DFT results

| Compound | Symmetry | Case | observed | Method | Remark | Result |
|---|---|---|---|---|---|---|
| CuZnO2 | F-43m | - | - | DFT-PBE | - | E$_{form}$ -0.9 eV atom⁻¹ |
| tin hafnium oxide SnHfO$_{3}$ | Pm$\bar{3}$m | - | - | GLLB-SC | - | calculated E$_{gap}$ 3.5 eV |
| titanium platinum silicide TiPtSi | Pnma | - | - | hybrid DFT (HSE06) | doubtful: the step to a band edge, which was taken from another method's bands, may not hold here | calculated E$_{gap}$ 0.0 eV |
| tantalum niobium hafnium nitride TaNbHfN$_{3}$ | Amm2 | - | - | SevenNet-0 (machine-learned potential) | without LO-TO splitting | maximum zone-center phonon frequency (no LO-TO splitting) 562 cm^-1 |
| P$_{2}$Se$_{3}$ | P2$_{1}$/c | uniaxial [100] strain of -1.2% | - | PBE+D3(BJ) | - | E$_{strain}$ 0.957 meV per atom; uniaxial stress (+ tensile, − compressive) -0.855 GPa |
| In$_{2}$AsSb | P$\bar{4}$m2 | - | - | DFT-PBEsol | - | ρ$_{calc}$ 5.639 g/cc; average distance from each atom to its closest neighbor 2.703 Å; a 4.462 Å; lattice parameter c 6.305 Å; average In-site bond length (4 nearest neighbors) 2.733 Å |
| alpha-GeTe | - | under biaxial strain of +0.8% in the (11$\bar{2}$0) plane | unstrained GeTe (Fm-3m): volume 26.81 Å³/atom (diffraction) | DFT-PBEsol | - | average volume per atom 27 Å³/atom |
| Bi$_{2}$ScSbTe$_{6}$ | - | two-dimensional crystal | - | DFT-PBE | - | m$_{h}$* (harmonic average over directions) 1.011 m_e |